| crystal | symmetry | system | functional | remark | volume [Å3/atom] | experiment |
|---|---|---|---|---|---|---|
| Zn$_4$Hg$_3$Se$_3$Te$_4$ | R3m, #160 | under biaxial strain of -2% in the (0001) plane | Stillinger-Weber (force field) | - | 27.2 | - |
| VNbMoMn | P4$_2$/mmc, #131 | - | r2SCAN | doubtful: a missing or small moment may come from starting with too little spin, or none | 14.3 | - |
| CO$_2$ | Pbcn, #60 | - | SevenNet-0+D3(BJ) (machine-learned potential) | - | 14.7 | CO2 (Pa-3): volume = 14.82 Å³/atom (150 K, diffraction) |
| Mo$_2$W$_2$S$_7$Te | P3m1, #156 | - | r2SCAN+D3(BJ) | - | 18.7 | - |